First-principles data

formula, space group, case, theory, remark, computed band gap E_g [eV], expt.
ordered GaSe0.625S0.375, "Cm, monoclinic", "atomically thin sheet, 1 monolayer", HSE06@PBE, -, 3.00, -
Cd3SSe2, "I-4m2, tetragonal", -, r²SCAN+D3(BJ), -, 1.15, -
Rh5Ir, "C2/m, monoclinic", -, RPBE, -, 0.00, -
sodium bismuthate(V), "R-3c, rhombohedral", -, r2SCAN, -, 0.72, NaBiO3 (R-3): band gap = 2.62 eV
ordered W0.5Mo0.5Se1.5S0.5, -, atomically thin sheet, HSE06, -, 2.02, -
silver tetrathiophosphate(100) surface, "Pmn21, orthorhombic", thickness t = 7.5 Å, PBE, -, 2.13, "bulk Ag3PS4 (Pmn21): band gap = 2.43 eV (powder, diffuse reflectance)"
half-Heusler TiPtGe, F-43m, "(110) surface, 12.5 Å film", PBEsol, -, 0.17, -
germanium monotelluride, -, "slab cut parallel to the (11-20) plane, t ≈ 10 Å, outermost Ge atoms replaced with Pb", PBE0@PBE, "doubtful: the step to a band edge, which was taken from another method's bands, may not hold here", 1.05, -